Computed values

crystal & symmetry & case & method & remark & result & observed \\
\hline
CdPb4Te5 & I4/mmm, #139 & - & r2SCAN & - & volume per atom 33.6 Å^3/atom & - \\
As2BaCu4 & R-3m, #166 & biaxially strained by -0.8% in the (0001) plane & PBEsol & - & volume per atom 17.2 Å^3/atom & unstrained As2BaCu4 (R-3m): volume = 18.09 Å³/atom (diffraction) \\
ordered Ti0.5Zr0.5SeTe & C2/m, #12 & - & optB88-vdW & - & volume per atom 27.5 Å^3/atom & - \\
ordered W0.5Mo0.5S1.5Se0.5 & - & ultrathin sheet, in-plane uniaxial ε = +2%, ⊥ shortest lattice translation, other dimensions kept constant & PBEsol & - & conduction-band effective mass 0.39 m0 & - \\
AgFPbSe & P4/nmm, #129 & biaxially strained by +1% in the (001) plane & r2SCAN+rVV10 & - & conduction-band effective mass 0.75 m0 & - \\
AuNi5Pt4 & P4/mmm, #123 & ferromagnetic & rMS-RPBEl & - & magnetization M 0.53 Bohr magnetons per atom & - \\
ordered ScP0.5As0.5 & R-3m, #166 & - & r2SCAN & - & bulk modulus B 97 GPa & - \\
Ge4NiPtRu2 & Pm, #6 & - & PBEsol & - & E_f -0.36 eV atom⁻¹ & - \\
Ga6S2OSe6 & Imm2 & - & HSE06 & - & calculated electronic band gap 2.74 eV & - \\
SSe7Sn3Ti & P3m1, #156 & biaxially strained by -1.5% in the (0001) plane & r2SCAN+D3(BJ) & - & calculated electronic band gap 0.18 eV & - \\
Al3Cu2Y & P6/mmm, #191 & - & PBEsol & - & volume per atom 16.2 Å^3/atom & - \\
Be2Mg5S4Se3 & R3m, #160 & - & PET-MAD-S 1.6+D3(BJ) (machine-learned potential) & without LO-TO splitting & top zone-centre optical mode 626 cm-1 & - \\